Task: estimate the HSE06 result for La₃Te₂S (P3̄m1) (at p = 4 GPa).
Answer: computed band gap 0.00 eV

Task: estimate the rVV10 result for HfSe3 (P21/m) (remark: doubtful: the gap is so narrow that the bands may be crossed or inverted).
Answer: computed band gap 0.10 eV
Measurements on it find an optical gap of 1.02 eV (ZrSe3 type, diffuse reflectance spectroscopy).

Task: estimate the WC result for CaTe (F-43m) (at 1.5 GPa).
Answer: computed band gap 2.87 eV
As measured, CaTe (Fm-3m) at ambient pressure has an optical gap of 4.1 eV.

Q: What does HSE06 give for Ba2ScAsO6 (Fm-3m)?
A: The computed band gap is 4.64 eV.

Q: What does HSE12 give for Ni₃CuN (Pm3̄m)?
A: The computed band gap is 0.00 eV.
When it is measured, the band gap is 0 eV (perovskite, a metal, no gap).

Task: estimate the HISS result for LiNiAl₂ (Fm3̄m).
Answer: computed band gap 0.00 eV

Task: estimate the PBEsol result for PbSiO₃ (Pm3̄m) (ε_biax = -1.5% in the (001) plane).
Answer: computed band gap 1.55 eV

Q: What does optB88-vdW give for ordered Cd₀.₇₅Hg₀.₂₅Se (R3m)?
A: The computed band gap is 0.00 eV.